| Compound | Symmetry | System | Method | Remark | Result | observed |
|---|---|---|---|---|---|---|
| nickel diselenide (NiSe₂) | P3̄m1 | - | rVV10 | - | volume 19.1 Å³ per atom | NiSe2 (Pa-3): volume 17.65 Å³/atom (diffraction) |
| MgAl₂B₆ | P6/mmm | - | PET-OMAD-S (machine-learned potential) | - | GH 118.9 GPa; Hill Young's modulus EH 286.5 GPa; elastic stiffness coefficient c11 531.8 GPa; elastic stiffness coefficient c12 53.41 GPa; elastic stiffness coefficient c13 -7.78 GPa; elastic stiffness coefficient c33 357.0 GPa | - |
| potassium niobate (KNbO₃) | P4mm | - | WC | doubtful | hole conductivity effective mass (directional harmonic mean) 1.500 m_e | - |
| Sc₈AsP₃Te₄ | R3̄m | - | PET-OMAD-S (machine-learned potential) | - | bulk modulus B 84 GPa | - |
| ordered In₀.₅Ga₀.₅Sb | P4̄m2 | - | r²SCAN | - | Debye temperature from elastic constants 192.9 K | - |
| RuCu₂O₂F₄ | C2/m | - | GGA-PBEsol | - | CBM effective mass 1.43 m_e | - |
| MnPt₂ | Pnma | - | MACE-MPA-0 (machine-learned potential) | - | frequency of the lowest Γ-point optical mode (negative values denote imaginary frequencies) 57.52 cm-1 | - |
| Cu2CdSiSe4 | I-42m | - | r²SCAN | - | lattice parameter a 5.735 Å; c-axis lattice parameter 10.89 Å; ρ 5.410 g cm⁻³; avg. NN distance rNN 2.377 Å | - |
| CrPd₅Te | P4/mmm | at a pressure of 8 GPa | GGA-PBEsol | - | volume 15.6 Å³ per atom | - |
| Ti₃TaTl₂C₂ | P3m1 | at a pressure of 4.5 GPa | r²SCAN | - | N(E) within ~0.2 eV of EF 0.346 states/eV per atom | - |
| SrCd₂F₆ | C2/m | - | HSE | - | calculated energy band gap 5.78 eV | - |
| C₁₄H₁₀Cl₄FeO₂S₇ | P1̄ | - | r2SCAN+rVV10 | - | magnetic moment 0.13 μB/atom | - |
| C₃₄H₂₄Se₂ | C2/c | - | MACE-MPA-0+D3(BJ) (machine-learned potential) | doubtful: it relaxed to a cell whose proportions differ from the given one's by over 8% | GH 4.01 GPa; Hill Young's modulus EH 10.98 GPa; Poisson's ratio (Hill) 0.368 | - |
| Ba₃SrFe₂Se₉ | P3m1 | - | GGA-PBEsol | not the ground state | frequency of the lowest Γ-point optical mode (negative values denote imaginary frequencies) -63.09 cm-1 | - |
| BaCaBiF | P4/nmm | - | GGA-PBEsol | - | volume 29.7 Å³ per atom | - |
| Y₂InGaAl₃N₇ | Cm | - | r2SCANh | - | calculated min. direct gap 2.977 eV | - |
| carbon diselenide (CSe₂) | Cmce | at a pressure of 3 GPa | r²SCAN | - | hole conductivity effective mass (directional harmonic mean) 0.462 m_e | - |
| MnFe₆Ni | Pmm2 | - | BEEF-vdW | - | N(E) within ~0.2 eV of EF 1.033 states/eV per atom; degree of spin polarisation around EF -5.00 %; maximum site-projected spin moment 2.786 μB | - |
| Li₆AsBi | P6̄m2 | - | BEEF-vdW | - | volume 18.6 Å³ per atom | - |
| Rb₂SiH₆ | Fm3̄m | -2% (111) biaxial strain | r2SCAN0 | - | calculated min. direct gap 4.648 eV; strain energy Es 1.687 meV atom⁻¹; mean biaxial stress (tension positive) -0.852 GPa | - |
| ordered Mg₀.₅Zn₀.₅S₀.₅Se₀.₅ | Pm | -1.6% (001) biaxial strain | GW (G₀W₀@r2SCAN) | - | calculated min. direct gap 3.609 eV | - |
| ordered ZnS₀.₂₅Se₀.₅Te₀.₂₅ | Pmm2 | at a pressure of 1 GPa | LDA | - | volume 21.5 Å³ per atom | - |
| Cd₂TeSO₈ | P4̄m2 | at a pressure of 0.5 GPa | SOGGA | doubtful: the cell may not be fully relaxed | hole conductivity effective mass (directional harmonic mean) 5.652 m_e | - |
| Sc₂YAlN₄ | Cm | - | r2SCAN+rVV10 | doubtful: it includes the strain energy of another functional's geometry | E_f -1.90 eV/atom | - |
| NaLi₂AcP₂ | P3̄m1 | - | GGA-PBEsol | - | hole conductivity effective mass (directional harmonic mean) 0.436 m_e; GH 42.30 GPa; Hill Young's modulus EH 100.2 GPa; elastic stiffness coefficient c11 113.5 GPa; elastic stiffness coefficient c12 25.57 GPa | - |
| Fe₃Co₃Pt₄ | P3m1 | - | EAM (force field) | - | GH 54.52 GPa; Hill Young's modulus EH 149.9 GPa; elastic stiffness coefficient c11 272.0 GPa; elastic stiffness coefficient c12 189.4 GPa; elastic stiffness coefficient c13 143.4 GPa; elastic stiffness coefficient c33 301.3 GPa | - |
| Au2HgSiSe4 | Pmn21 | - | HSE | - | strong-absorption onset (α = 10 μm⁻¹) 2.645 eV; reflectivity R(λ = 589 nm) 26.61 %; index of refraction n for 589 nm light 3.126; extinction coefficient k at 589 nm 0.116; index of refraction n for 193 nm light 2.033; extinction coefficient k at 193 nm 1.871 | - |
| vanadium dioxide (VO₂) | Cmcm | +1.5% (001) biaxial strain | HSE | - | maximum site-projected spin moment 1.819 μB | - |
| titanium dioxide (TiO₂) | P4₂/mnm | same cell size and shape as SnO₂ | SCAN | - | calculated energy band gap 1.81 eV | unstrained TiO2 (rutile, P42/mnm): band gap 3.05 eV (crystalline) |
| MnFePtNi | P4mm | at 3 GPa | PET-OMat-S (machine-learned potential) | not the ground state | volume 13.0 Å³ per atom | - |
| Co₂Pt₃Ni₂ | R3m | - | EAM (force field) | without LO-TO splitting | highest phonon wavenumber at q = 0 (without LO–TO splitting) 293 cm-1 | - |
| InGa₆Sb₅As₂ | R3m | -1.5% (0001) biaxial strain | SevenNet-0 (machine-learned potential) | - | strain energy Es 3.084 meV atom⁻¹; mean biaxial stress (tension positive) -1.172 GPa | - |